When BiGaO3 (R-3c) is calculated with SevenNet-0 (machine-learned potential) (remark: without LO-TO splitting), the top optical phonon is 651 cm-1. We ran PBE on Co2Cu (C2/m) and found that its net moment is 1.05 μB/atom. We ran HSE06@PBE on ordered AlTe0.5Se0.25S0.25 (Cm) and found that its calculated band gap is 1.39 eV. We ran PBEsol on Co2Fe5 (Fmmm) (+0.8% (001) biaxial strain) (remark: doubtful) and found that its density of states within about 0.2 eV of the Fermi level is 0.832 states/eV per atom. We ran PBEsol on In2Ga5As2Sb5 (Cm) and found that its lattice constant a is 18.73 Å, its lattice constant b is 4.317 Å, its lattice constant c is 10.57 Å, its density is 5.591 g/cm³, its mean distance to the nearest neighbour is 2.584 Å and its β of the conventional cell is 111.7 °. We ran LDA on KO3RbSn2 (R-3m) (-0.8% (0001) biaxial strain) (remark: doubtful) and found that its static permittivity is 12.4. When a 2D sheet of SSeZr is calculated with PBEsol (remark: doubtful), the electron affinity is 5.24 eV. We ran PBE on wurtzite GaP (P63mc) and found that its volume is 20.9 Å³/atom. Experiment gives GaP (F-43m) a volume of 20.24 Å³/atom (diffraction).